Computed values

formula & symmetry & case & measured & functional & remark & result \\
\hline
PdNi$_2$Zn & P4/mmm & - & - & BLYP & - & calculated band gap 0.00 eV \\
Hg$_3$ZnSe$_3$Te & Pm & - & - & HISS & - & volume 28.6 Å³ per atom \\
Ta$_2$GeP & Pc & - & - & r2SCAN+SOC & doubtful: the cell and its end members may not have kept one structure & energy of mixing from TaGe and TaP in the I41md structure 17.73 meV/atom \\
W$_2$C (tungsten semicarbide) & R$\bar{3}$m & - & - & PET-OMAD-S (machine-learned potential) & - & lowest optical phonon at the zone centre (negative if imaginary) 129.4 cm⁻¹ \\
wurtzite cadmium(II) sulfide & P6$_3$mc & - & band gap 2.42 eV & mBJ & - & calculated band gap 2.69 eV \\
HgMoO$_4$ (mercury(II) molybdate) & C2/c & - & volume 13.58 Å³/atom (diffraction) & PET-OMat-S (machine-learned potential) & - & volume 14.8 Å³ per atom \\
LuScN$_2$ & C2/m & - & - & SevenNet-0 (machine-learned potential) & - & bulk modulus 194 GPa \\
Ge$_3$C & R$\bar{3}$m & - & - & HISS & - & calculated band gap 0.00 eV \\
MnCuPtAu & Pmmm & - & - & PET-OMat-S (machine-learned potential) & - & elastic Debye temperature 274.9 K \\
MgMoSe4 & C2/c & +3% biaxial strain in the (010) plane & - & r2SCAN+rVV10 & - & lowest optical phonon at the zone centre (negative if imaginary) -39.15 cm⁻¹ \\
Ti$_3$Bi$_2$ & R$\bar{3}$m & - & - & HSE06 & - & density of states within about 0.2 eV of the Fermi level 0.481 states/eV per atom \\
TiPb$_2$O$_6$ & P$\bar{3}$1m & - & - & LDA & - & calculated smallest direct gap 0.914 eV \\
H$_4$SnNBr$_3$ & R3 & - & - & GAM & - & lowest optical phonon at the zone centre (negative if imaginary) 38.14 cm⁻¹ \\
LaAg$_4$Al$_2$ & I4/mmm & - & - & PBEsol & - & elastic constant C33 192.6 GPa; elastic constant C44 30.58 GPa; Poisson's ratio (Hill average) 0.343; longitudinal speed of sound in a polycrystal 4.283 km/s; transverse speed of sound in a polycrystal 2.095 km/s; elastic Debye temperature 263.7 K \\
InAl$_5$As$_6$ & C222 & - & - & HSE06 & - & longitudinal speed of sound in a polycrystal 5.601 km/s; transverse speed of sound in a polycrystal 3.189 km/s; elastic Debye temperature 367.2 K \\
SrMgAg$_2$Si$_2$ & C2/m & - & - & HSE06 & - & density of states within about 0.4 eV of the Fermi level 0.337 states/eV per atom \\
Ru$_3$As$_2$ & P$\bar{3}$m1 & - & - & LDA & - & volume 14.8 Å³ per atom \\
YNbO$_4$ (yttrium niobate) & I4$_1$/amd & - & YNbO4 (C2/c): volume 12.36 Å³/atom (diffraction) & r2SCAN+D3(BJ)-ATM & - & volume 14.5 Å³ per atom \\
Cu$_3$VS$_3$Se & R3m & - & - & GW (G0W0 from r2SCAN) & - & calculated smallest direct gap 2.378 eV \\
CuSe & Pmmn & on the lattice of CuTe & - & LAK & doubtful & mean Fermi velocity 4.389 10⁵ m/s \\
CuPS3 & P42/mnm & +1.2% uniaxial strain along [001] & unstrained CuPS3 (P42/mnm): band gap 2.2 eV (298 K, UV-vis diffuse reflectance) & HSE06 & - & calculated smallest direct gap 2.407 eV \\
AlB2-type zirconium diboride & - & uniaxial strain ε = -0.8% along [1$\bar{1}$00] & - & SevenNet-l3i5 (machine-learned potential) & - & lowest optical phonon at the zone centre (negative if imaginary) 346.3 cm⁻¹ \\
Ca$_2$Mg$_2$AsTe$_2$Cl & Imm2 & - & - & PBEsol & without LO-TO splitting & top optical phonon 278 cm⁻¹ \\
LaGa$_3$ & Pmmn & - & - & PET-OMAD-S (machine-learned potential) & - & lowest optical phonon at the zone centre (negative if imaginary) 75.42 cm⁻¹ \\
Zn$_6$S$_3$TeSe$_2$ & C2 & - & - & r2SCAN & - & mean distance from Te to its 4 nearest neighbours 2.582 Å; mean distance from Se to its 4 nearest neighbours 2.443 Å \\
Ga$_3$NAs$_2$ & P3m1 & - & - & PBEsol+D3(BJ) & - & volume 18.5 Å³ per atom \\
Pd$_{10}$ZnHg & C2/m & - & - & MACE-MPA-0 (machine-learned potential) & - & energy of formation -0.15 eV per atom \\
LaAu2Zn2 & I4/mmm & +1% uniaxial strain along [001] & - & MACE-MPA-0 (machine-learned potential) & without LO-TO splitting & top optical phonon 140 cm⁻¹ \\
ZnSeO$_4$ (zinc selenate) & I4$_1$/a & using the ZnMoO$_4$ cell parameters & - & r2SCAN+rVV10 & - & lowest optical phonon at the zone centre (negative if imaginary) -42.69 cm⁻¹ \\
InScGaB$_2$N$_5$ & Cm & - & - & PBEsol & without LO-TO splitting & top optical phonon 976 cm⁻¹ \\
InGa$_4$AlSb$_6$ & P3m1 & uniaxial ε_[11$\bar{2}$0] = -4.5%, ε$_⊥$ = 0 & - & PBEsol & - & energy relative to the unstrained cell 18.06 meV/atom; uniaxial stress, positive in tension -4.575 GPa \\
Ga2B2P3Sb & R3m & on the lattice of Al2B2P3Sb & - & mTASK & - & calculated smallest direct gap 1.143 eV \\